DFT results

Task: estimate the DFT-HSE06 result for La3In2Ga3O12 (Ia-3d).
Answer: calculated band gap Eg 4.55 eV

Task: estimate the DFT-r2SCAN result for hexagonal Sc-Pt-In compound Sc₃Pt₈In₁₉ (P6₃/mmc) (no spin).
Answer: calculated band gap Eg 0.00 eV

Experiment gives V2O5 (Pmmn) a smallest direct gap of 2.3 eV (powder, diffuse reflectance).
Q: What does r2SCAN+U+rVV10 give for orthorhombic vanadium oxide (V₂O₅) (Pnma)?
A: The calculated minimum direct energy gap is 2.19 eV.

Measurements on ZnGeN2 (Pna21) find a band gap of 3.3 eV (orthorhombic).
Q: What does DFT-r2SCAN give for orthorhombic ZnGeN₂ (Pna2₁)?
A: The calculated minimum direct energy gap is 2.30 eV.